GdNaO2 [I41/amd], +2% (001) biaxial strain
functional: r2SCAN0
calculated bandgap energy: 6.17 eV

GaY3N4 [P-43m]
functional: DFT (PBE)
formation energy per atom: -1.06 eV atom⁻¹

TiSiO4 [Cmmm], -0.8% (001) biaxial strain
functional: HSE06 hybrid DFT
calculated bandgap energy: 2.65 eV

Mn2Ca2O5 [Pbam]
functional: DFT (PBEsol)
remark: not the ground state
cell volume per atom: 11.3 Å³/atom

NiCoHfSi2 [F222], F222 atomic arrangement
functional: DFT (PBEsol)
density: 8.941 g/cc
average nearest-neighbor distance: 2.344 angstrom
unit cell dimension a: 5.206 angstrom
cell length b: 9.621 angstrom
c-axis lattice parameter: 15.67 angstrom

V2O5 [Pmma], at the lattice parameters of Ta2O5
functional: DFT (PBEsol)
average nearest-neighbor distance: 1.812 angstrom
average distance from the V site to its first coordination shell: 2.022 angstrom

MoTiHfN3 [P3m1], -1.5% (11-20) biaxial strain
functional: PET-OMat-S (machine-learned potential)
cell volume per atom: 10.4 Å³/atom

Cd4SbB3O10 [Cm], -2% (010) biaxial strain
functional: HSE06@PBE
calculated minimum direct band gap: 4.065 eV

In2CuLi [F-43m]
functional: DFT (PBEsol)
cell volume per atom: 18.1 Å³/atom

LaNi2Si2 [I4/mmm]
functional: DFT (PBE)
cell volume per atom: 16.4 Å³/atom

WMoO4, sheet
functional: DFT (PBEsol)
EA: 5.51 eV

GePb8C [Imm2]
functional: r2SCAN meta-GGA
remark: doubtful: it includes the strain energy of another functional's geometry
formation energy per atom: 0.57 eV atom⁻¹

TiZrC2 [R-3m]
functional: DFT (PBEsol)
average DOS within approximately ±0.2 eV of the Fermi level: 0.154 states/eV per atom
mean magnitude of the group velocity on the Fermi surface: 5.479 10⁵ m/s
total-energy difference E − E_C2/m: -16.02 meV/atom

2H-WSe2 [P63/mmc]
functional: DFT-LDA
cell volume per atom: 19.6 Å³/atom
measured: volume = 20.15 Å³/atom (diffraction)

VSnS4 [P-6m2]
functional: PBE+D3(BJ)
average DOS within approximately ±0.2 eV of the Fermi level: 0.473 states/eV per atom
spin polarisation in the vicinity of the Fermi level: -52.87 %
largest local magnetic moment (spin contribution): 0.665 μ_B

TiC2O6 [C2]
functional: SevenNet-l3i5 (machine-learned potential)
cell volume per atom: 10.2 Å³/atom

MoWS4, sheet
functional: DFT (PBE)
ionization potential: 5.85 eV

Al2YLuO6 [P4/mmm], at 8 GPa
functional: DFT (PBE)
calculated bandgap energy: 3.00 eV

NiTe [P63/mmc], on the lattice of CrTe
functional: PW91
magnetic moment: 0.00 μB/atom

GeS2 [P63/mmc]
functional: r2SCAN meta-GGA
average DOS within approximately ±0.2 eV of the Fermi level: 0.328 states/eV per atom

Sr3HfRuO7 [I4mm], +0.8% biaxial strain in the (001) plane
functional: DFT (PBE)
calculated bandgap energy: 0.00 eV

AlCl3 [C2/m], -2% (001) biaxial strain
functional: HSE06 hybrid DFT
calculated bandgap energy: 6.57 eV

TaNb3P4 [C2], +3% biaxial strain in the (001) plane
functional: DFT (PBEsol)
cell volume per atom: 16.3 Å³/atom

HfMgP2 [R-3m]
functional: PET-OMAD-S (machine-learned potential)
GH: 48.07 GPa
VRH-averaged elastic modulus E: 122.5 GPa
elastic stiffness constant C11: 162.7 GPa
elastic stiffness constant C12: 45.63 GPa
elastic stiffness constant C13: 64.13 GPa
elastic stiffness constant C33: 142.0 GPa

Al3NiRhIr [P4mm]
functional: r2SCAN meta-GGA
formation energy per atom: -0.97 eV atom⁻¹

GeC [Cm]
functional: DFT (PBE)
remark: doubtful
average DOS within approximately ±0.2 eV of the Fermi level: 0.064 states/eV per atom

Hf3Ag [Pm-3m]
functional: DFT (PBEsol)
density: 13.39 g/cc
average nearest-neighbor distance: 3.044 angstrom
unit cell dimension a: 4.305 angstrom
mean distance between the hafnium site and the 12 closest atoms: 3.044 angstrom

GaAl5P2Sb4 [Cm]
functional: mBJ
electron effective mass: 0.34 m0

SmPd2Al2 [I4/mmm]
functional: DFT (PBE)
cell volume per atom: 19.8 Å³/atom

AlGaNAs [P3m1]
functional: PW91
cell volume per atom: 17.3 Å³/atom

HfZrCrN3 [I4mm]
functional: MACE-MPA-0 (machine-learned potential)
wavenumber of the lowest-lying optical phonon at the Brillouin zone centre (negative if imaginary): 113.0 1/cm

IrSbSe [Pca21]
functional: PET-OMat-S+D3(BJ) (machine-learned potential)
cell volume per atom: 19.8 Å³/atom